Static dielectric constant: calculated and measured

### GdFeO3-type ErAlO3
| source | value | notes |
|---|---|---|
| lab | 17 | at 10 GHz |
| r2SCAN | 15.8 | calculated |

### cerussite (PbCO3)
| source | value | notes |
|---|---|---|
| lab | 18.6 | powder, 288 K, dielectric measurement at 100 MHz |
| lab | 18.1 | 289 K |
| PBEsol | 25.36 | calculated |
| r2SCAN | 26.7 | calculated |

### SrCl2·6H2O (P321)
| source | value | notes |
|---|---|---|
| lab | 8.52 | 298 K |
| lab | 8.5 | - |
| r2SCAN and r2SCAN+rVV10 | 6.27 | calculated |

### Li2SrTa2O7 (Cmcm)
| source | value | notes |
|---|---|---|
| lab | 24.2 | powder, microwave dielectric measurement |
| r2SCAN | 48.3 | calculated |

### rock-salt EuTe (Fm-3m)
| source | value | notes |
|---|---|---|
| lab | 8.23 | - |
| B3LYP | 13.1 | calculated |
| HSE06+D3 | 11.7 | calculated |
| HSEsol | 12 | calculated |

### AgCN (R3m)
| source | value | notes |
|---|---|---|
| lab | 5.6 | 293 K, at 10 kHz |
| lab | 5.57 | - |
| lab | 6.1 | powder, 225 K, dielectric spectroscopy up to 1 GHz |
| r2SCAN and r2SCAN+rVV10 | 6.09 | calculated |
| r2SCAN | 4.9 | calculated |

### arsenolite (As4O6)
| source | value | notes |
|---|---|---|
| lab | 3.3 | senarmontite type |
| r2SCAN | 4.3 | calculated |

### Li3NbO4 (I-43m)
| source | value | notes |
|---|---|---|
| lab | 15.8 | ceramic, at microwave frequency, sintered at 930 C for 2 h |
| r2SCAN | 17.3 | calculated |

### ZnAl2O4 spinel (Fd-3m)
| source | value | notes |
|---|---|---|
| lab | 8.5 | microwave dielectric measurement |
| lab | 8.6 | microwave dielectric measurement |
| lab | 8.71 | spinel, ceramic, microwave frequency, spark plasma sintered |
| PBE0 | 8.6 | calculated |
| PBEsol | 9.02 | calculated |
| r2SCAN | 8.6 | calculated |

### cubic Mg2Sn
| source | value | notes |
|---|---|---|
| lab | 23.75 | - |
| HSEsol | 22.8 | calculated |
| HSE06 | 23.5 | calculated |
| r2SCAN | 22.1 | calculated |

### orthorhombic BaCl2 (Pnma)
| source | value | notes |
|---|---|---|
| lab | 11.4 | 293 K, anhydrous |
| lab | 9.81 | 298 K |
| lab | 11 | anhydrous |
| lab | 11.44 | 291 K, at 63 MHz, powder value converted to compact solid, high-frequency powder measurement |
| PBEsol | 10.44 | calculated |
| r2SCAN | 9.735 | calculated |
| PBE+D3(BJ) | 10.38 | calculated |